Computed values

[HSE06] Ag2Sn3Se8 (C2/m), neutral Ag vacancy, 26-atom cell: calculated widest band gap in the vicinity of the Fermi level = 0.400 eV, calculated occupied-unoccupied gap = 0.000 eV
[HSE06] CsLi2H3O3 (P21/m): calculated widest band gap in the vicinity of the Fermi level = 5.922 eV, calculated occupied-unoccupied gap = 5.922 eV
[HSE06] FrIBrCl (R3m): calculated widest band gap in the vicinity of the Fermi level = 3.148 eV, calculated occupied-unoccupied gap = 3.148 eV
[r²SCAN] indium sulfide (In2S3) (Fddd), neutral vacancy on the indium sublattice (site 2 of 2), 40-atom simulation cell: calculated widest band gap in the vicinity of the Fermi level = 1.380 eV, calculated occupied-unoccupied gap = 0.000 eV [lab value: undoped In2S3 (I41/amd): band gap 2.12 eV (powder, optical characterisation)]
[HSE06] scheelite-type yttrium orthovanadate (I41/a), germanium-on-vanadium substitution, 12.5% Ge substitution: calculated widest band gap in the vicinity of the Fermi level = 3.912 eV, calculated occupied-unoccupied gap = 0.000 eV, total magnetization of the cell = 1 μB, largest local magnetic moment (spin contribution) = 0.145 μB [lab value: undoped YVO4 (I41/amd): band gap 3.8 eV]
[HSE06] wadsleyite (magnesium orthosilicate), germanium-on-silicon substitution, 1 out of 4: calculated widest band gap in the vicinity of the Fermi level = 6.025 eV, calculated occupied-unoccupied gap = 6.025 eV [lab value: undoped Mg2SiO4 (forsterite, Pnma): band gap 8.8 eV (298 K, approximate value)]
[HSE06] ordered In0.5Ga0.25Al0.25Sb (Pm), neutral vacancy on the aluminum sublattice (site 1 of 2), 32-atom simulation cell: calculated widest band gap in the vicinity of the Fermi level = 0.413 eV, calculated occupied-unoccupied gap = 0.000 eV
[r²SCAN] Si5C3 (I-42m): calculated widest band gap in the vicinity of the Fermi level = 0.428 eV, calculated occupied-unoccupied gap = 0.428 eV
[HSE06] ordered Mg0.25Cd0.5Hg0.25Se (I-42m), bismuth-on-magnesium substitution, 1 out of 4: calculated widest band gap in the vicinity of the Fermi level = 1.146 eV, calculated occupied-unoccupied gap = 0.000 eV
[r2SCAN+rVV10] silver lanthanum molybdate (LaAgMo2O8) (I-4), tungsten-on-molybdenum substitution (site 1 of 2), 25% W substitution: calculated widest band gap in the vicinity of the Fermi level = 2.820 eV, calculated occupied-unoccupied gap = 2.820 eV
[N12] CaLaFeSnO6 (Pc) (remark: not the ground state; doubtful): calculated widest band gap in the vicinity of the Fermi level = 0.342 eV
[N12-SX] KH4F5 (C2/c), Tl substituting for K, 1 in 4: calculated widest band gap in the vicinity of the Fermi level = 7.472 eV, calculated occupied-unoccupied gap = 7.472 eV
[revTPSS] NaAlSe2 (C2/c): calculated widest band gap in the vicinity of the Fermi level = 2.905 eV, calculated occupied-unoccupied gap = 2.905 eV
[HSE06] ordered Cs0.5Rb0.5MgSb (P4mm): calculated widest band gap in the vicinity of the Fermi level = 1.471 eV, calculated occupied-unoccupied gap = 1.471 eV
[r²SCAN] KB2SbO6 (R-3), neutral interstitial copper, 40-atom simulation cell (remark: doubtful: the moment doesn't fit the electron count, so bands are partly filled on this k-mesh): calculated widest band gap in the vicinity of the Fermi level = 2.602 eV, calculated occupied-unoccupied gap = 0.000 eV
[evGW@r2SCAN] Cd5Zn2STe6 (P1), neutral sulfur interstitial, 28-atom simulation cell: calculated widest band gap in the vicinity of the Fermi level = 1.501 eV, calculated occupied-unoccupied gap = 1.501 eV